Calculated properties

r2SCAN+rVV10 gives Cu2Hg2SiSe5 (#164) a cell volume per atom of 21 Å³ per atom.

DFT-r2SCAN gives Ba2Y2S5 (P21/m) a cell volume per atom of 28 Å³ per atom.

DFT-r2SCAN predicts that LiGa6As9 (#216) has a cell volume per atom of 23 Å³ per atom.

As measured, Ba2CaIrO6 (Fm-3m) has a volume of 14.63 Å³/atom (298 K, diffraction). DFT-r2SCAN gives Ba2CaIrO6 (Fm-3m) a cell volume per atom of 15 Å³ per atom.

DFT-r2SCAN predicts that Fe4TlSb12 skutterudite has a cell volume per atom of 23 Å³ per atom.

r2SCAN+rVV10 predicts that chalcopyrite LiInSe2 (I-42d) has a cell volume per atom of 26 Å³ per atom.

r2SCAN+U predicts that NiIrSbO6 (#102) has a cell volume per atom of 11 Å³ per atom.

r2SCAN+U predicts that GdMo5O8 (P21/c) has a cell volume per atom of 13 Å³ per atom.

r2SCAN+rVV10 gives Y2BiO5 (#14) (spin polarisation off) a cell volume per atom of 14 Å³ per atom.

DFT-r2SCAN gives PtSi2O6 (#147) a cell volume per atom of 15 Å³ per atom.

DFT-r2SCAN predicts that ZrTi2Nb (#225) has a cell volume per atom of 19 Å³ per atom.

DFT-r2SCAN gives Li7O3 (Pmmn) a cell volume per atom of 9 Å³ per atom.

r2SCAN+rVV10 gives AuSbS3 (#2) a cell volume per atom of 23 Å³ per atom.

r2SCAN+rVV10 gives AuTaSbS5 (C2/m) a cell volume per atom of 22 Å³ per atom.

r2SCAN+U predicts that SrMnO2(SO4) (Pnma) has a cell volume per atom of 14 Å³ per atom.

Experiment gives In2S3 (R-3c) a volume of 21.83 Å³/atom (diffraction). DFT-r2SCAN gives indium sulfide (#148) a cell volume per atom of 23 Å³ per atom.